First-principles data

Bi2O2Se (space group I4/mmm) was studied in vdW-DF3-opt2, where its ΔEf equals -1.09 eV atom⁻¹. Experiment gives it a formation enthalpy of -438 kJ/mol, or -0.907 eV per atom (give or take 0.035, at 298 K, from decomposition pressures).
Within PBE+D3, TaFe2 (space group P6_3/mmc) is found to have a ΔEf of -0.25 eV atom⁻¹. Experimentally, it has a formation enthalpy of -57.8 kJ/mol.
Within GGA-PBE, β-trigermanium tetranitride (space group P6_3/m) is found to have a ΔEf of 0.00 eV atom⁻¹. As measured, Ge3N4 (phase not stated) has a formation enthalpy of -65.3 kJ/mol, or -0.0967 eV/atom (298 K).
Within rev-vdW-DF2, pyrochlore Cd2Re2O7 is found to have a ΔEf of -1.48 eV atom⁻¹.
CeNi2Al3 (space group P6/mmm) was studied in LAK, where its ΔEf equals -0.59 eV atom⁻¹.
Within revPBE, BaTm2ZnO5 (space group Pnma) is found to have a ΔEf of -2.74 eV atom⁻¹.
Within vdW-DF2, L12 YPd3 is found to have a ΔEf of -0.92 eV atom⁻¹. As measured, YPd3 (Pm-3m) has a formation enthalpy of -316 kJ/mol, or -0.8188 eV/atom (direct synthesis calorimetry).
ZrGeO4 (space group I41/a) was studied in revTPSS, where its ΔEf equals -2.60 eV atom⁻¹.
Within PBE0, TlBiTe2 (thallium bismuth ditelluride) (space group R-3m) is found to have a ΔEf of -0.35 eV atom⁻¹.
Within BEEF-vdW, C15 LaPt2 (space group Fd-3m) is found to have a ΔEf of -1.07 eV atom⁻¹.
Within RPBE, Rb2CuCl4 (rubidium tetrachlorocuprate(II)) (space group Cmce) is found to have a ΔEf of -1.34 eV atom⁻¹.
ZrIrSn (space group P-62c) was studied in HSEsol, where its ΔEf equals -0.96 eV atom⁻¹.
Within vdW-DF3-opt2, rock salt lanthanum mononitride (space group Fm-3m) is found to have a ΔEf of -1.49 eV atom⁻¹. Measurements on it find a formation enthalpy of -302 kJ/mol (rock salt).
Within r²SCAN, Mn3Sn (space group P6_3/mmc) is found to have a ΔEf of -0.03 eV atom⁻¹.
LiCa3OsO6 (space group R-3c) was studied in r²SCAN, corrected for spin-orbit coupling, where its ΔEf equals -2.52 eV atom⁻¹.
GdPd (space group Cmcm) was studied in optB86b-vdW, where its ΔEf equals -0.88 eV atom⁻¹. Measurements on it find a formation enthalpy of -165 kJ/mol (298 K, high temperature calorimetry).